ZrTi7N4 (Amm2), +0.8% uniaxial strain along [100]
functional: PET-OMat-S (machine-learned potential)
volume per atom: 13.0 A^3/atom

tetragonal Ga4AlAs5 (I-4), under biaxial strain of +1% in the (001) plane
functional: GFN1-xTB (tight binding)
lowest Γ-point phonon frequency excluding acoustic modes (imaginary reported as negative): 73.30 cm-1

trigonal Co5Cu4Ge2Sb (P3m1)
functional: PET-OMat-S (machine-learned potential)
volume per atom: 12.5 A^3/atom

tetragonal CdMg3Se4 (I-42m)
functional: MACE-MPA-0 (machine-learned potential)
shear modulus (VRH average): 17.23 GPa
Young's modulus (Voigt–Reuss–Hill average): 45.91 GPa
elastic constant C11: 58.98 GPa
elastic constant C12: 38.65 GPa
elastic constant C13: 38.98 GPa
elastic constant C33: 59.25 GPa

monoclinic Ta3MnO8 (Cm)
functional: PET-OMat-S (machine-learned potential)
remark: not the ground state
shear modulus (VRH average): 49.90 GPa
Young's modulus (Voigt–Reuss–Hill average): 136.0 GPa
Poisson's ratio (Voigt–Reuss–Hill average): 0.363
longitudinal sound speed in the polycrystalline material: 5.696 km/s
shear sound speed (polycrystalline): 2.644 km/s
elastic Debye temperature θD: 367.2 K

tetragonal BaSrAg2Te2F2 (P4mm)
functional: DFT-r2SCAN
volume per atom: 23.9 A^3/atom

orthorhombic BaCa3Te4 (Cmmm)
functional: MACE-MPA-0 (machine-learned potential)
incompressibility: 35 GPa

Co2CuAl4 (R-3m)
functional: GAM
remark: doubtful: it relaxed to a cell whose proportions differ from the given one's by over 8%
computed VBM–CBM gap: 0.00 eV

tetragonal SbOBr (P4/nmm), under biaxial strain of +4.5% in the (001) plane
functional: HSE06+D3
computed VBM–CBM gap: 2.01 eV

cubic Hf2RuIr (Fm-3m)
functional: MACE-MPA-0 (machine-learned potential)
shear modulus (VRH average): 44.78 GPa
Young's modulus (Voigt–Reuss–Hill average): 124.4 GPa
elastic constant C11: 220.6 GPa
elastic constant C12: 168.6 GPa
elastic constant C44: 64.40 GPa
Poisson's ratio (Voigt–Reuss–Hill average): 0.389

tetragonal SnGeSi4N8 (I-4)
functional: rSCAN
volume per atom: 10.6 A^3/atom

C4H10Br2CuN10 (P-1)
functional: HSE06+D3(BJ)
volume per atom: 10.8 A^3/atom
measured: volume = 11.06 Å³/atom (295 K, diffraction)

monoclinic Ir8Ni3 (C2/m), at a pressure of 5 GPa
functional: WC
computed VBM–CBM gap: 0.00 eV

trigonal BaYO6I (P312)
functional: SevenNet-0 (machine-learned potential)
elastic constant C44: 28.81 GPa
Poisson's ratio (Voigt–Reuss–Hill average): 0.310
longitudinal sound speed in the polycrystalline material: 4.799 km/s
shear sound speed (polycrystalline): 2.517 km/s
elastic Debye temperature θD: 323.5 K

orthorhombic ScNiAl2 (Cmcm), under uniaxial strain of +2.4% in the [100] direction
functional: DFT-r2SCAN
a-axis length: 4.082 angstrom
lattice constant b: 9.472 angstrom
unit-cell parameter c: 6.581 angstrom
D_calc: 4.114 g cm⁻³
average nearest-neighbor distance: 2.454 angstrom
shortest Ni–neighbor distance in the first coordination shell: 2.407 angstrom

hexagonal Sc3Sb2Te (P6_3/mmc), under uniaxial strain of -1% in the [1-100] direction
functional: DFT-r2SCAN
mean lateral strain ε_lat: 0.285 %

rhombohedral Ba2MnB2O6 (R-3m)
functional: SevenNet-l3i5 (machine-learned potential)
remark: not the ground state
volume per atom: 13.5 A^3/atom

tetragonal SnCdTeSe (P4/mmm)
functional: DFT-r2SCAN
volume per atom: 27.6 A^3/atom

tetragonal Mg3WPd12 (P4/mmm), at a pressure of 3 GPa
functional: DFT-PBEsol
computed VBM–CBM gap: 0.00 eV

HfTaNbWC4 (Cm)
functional: SCAN+rVV10
electronic density of states near the Fermi level (within about 0.2 eV): 0.297 states/eV per atom

zinc-blende MnTe, under biaxial strain of -1.5% in the (111) plane
functional: DFT-PBEsol
magnetic moment per atom: 2.42 μB/atom

cubic CdSnBi2 (Fm-3m), at a pressure of 6 GPa
functional: PET-MAD-S 1.6 (machine-learned potential)
volume per atom: 25.6 A^3/atom

RhRu6 (R-3m)
functional: DFT-HSE06
volume per atom: 13.3 A^3/atom

HfTe (I41md)
functional: DFT-r2SCAN
volume per atom: 23.4 A^3/atom

tetragonal WCr2PtC (P4/mmm)
functional: DFT-r2SCAN
incompressibility: 225 GPa

monoclinic CePd2Al3In5 (Cm), (100)-plane biaxial strain: +3%, cell clamped out of plane
functional: DFT-r2SCAN
electronic density of states near the Fermi level (within about 0.4 eV): 0.435 states/eV per atom
spin polarisation in the vicinity of the Fermi level: 36.74 %
maximum atom-resolved spin moment: 1.040 μB

hexagonal SrAuAs (P6_3/mmc)
functional: DFT-PBEsol
heat of formation: -0.93 eV per atom

rhombohedral V4TiC5 (R-3m), under biaxial strain of -1% in the (0001) plane
functional: DFT-r2SCAN
relative change in the (0001) interplanar spacing: 0.558 %

tetragonal MgCdBeSnS4 (I-4)
functional: PET-OMat-S (machine-learned potential)
volume per atom: 23.2 A^3/atom

orthorhombic AuZn5 (Amm2)
functional: PET-MAD-S 1.6 (machine-learned potential)
elastic Debye temperature θD: 257.0 K

La2SiO5 (C2/c), +3% biaxial strain in the (001) plane
functional: AM05
hole eff. mass (directional harmonic avg.): 2.557 m₀

InBiS2 (C2/m)
functional: DFT-r2SCAN
electronic density of states near the Fermi level (within about 0.2 eV): 0.134 states/eV per atom